DFT results

Task: estimate the HSE06@PBE result for monoclinic WO3 (space group P21/c) (+1.6% biaxial strain in the (001) plane).
Answer: calculated band-gap energy 2.84 eV
When unstrained WO3 (P21/c) is measured, the band gap is 2.7 eV (indirect).

Task: estimate the TPSS result for Hf2TaNbN4 (space group P3m1, no. 156) (P3m1 order with 10% unlike pairs).
Answer: calculated band-gap energy 0.00 eV

Task: estimate the PBE0 result for BaCuTeF (space group P4/nmm, no. 129).
Answer: calculated band-gap energy 2.51 eV
Experimentally, BaCuTeF (P4/nmm) has a band gap of 2.3 eV.

Q: What does PBEsol give for RbNbO3 (space group Pm-3m) (on the lattice of KNbO3)?
A: The calculated band-gap energy is 1.50 eV.

Task: estimate the r2SCAN+D3(BJ) result for In3Sb2As (space group P3m1, no. 156) (+1.5% shear strain between [0001] and [11-20]).
Answer: calculated band-gap energy 0.00 eV

Task: estimate the PBEsol result for SrHg2Si2 (space group Imm2, no. 44) (-2.4% biaxial strain in the (001) plane).
Answer: calculated band-gap energy 0.00 eV

Task: estimate the r2SCAN result for a 2D form of Zr3S5Se.
Answer: calculated band-gap energy 1.34 eV

Q: What does PBEsol give for Ti3SiSe8 (space group C2/m, no. 12)?
A: The calculated band-gap energy is 0.00 eV.

Task: estimate the TPSS result for L12 MnPt3.
Answer: calculated band-gap energy 0.00 eV

Task: estimate the LDA result for Zn4InGaO7 (space group P6_3/mmc, no. 194).
Answer: calculated band-gap energy 0.80 eV
Experiment gives Zn4InGaO7 (amorphous) an optical gap of 2.85 eV (298 K, nominal target composition, film Zn content differs, Tauc plot).

Q: What does r2SCAN give for patrónite (VS4)?
A: The calculated band-gap energy is 1.03 eV.
Measurements on it find a band gap of 1.0 eV (approximate).

Task: estimate the PBE result for InAl2Sb3 (space group P1) (+1.5% uniaxial strain along [001]) (remark: doubtful: it relaxed to a cell whose proportions differ from the given one's by over 8%).
Answer: calculated band-gap energy 0.42 eV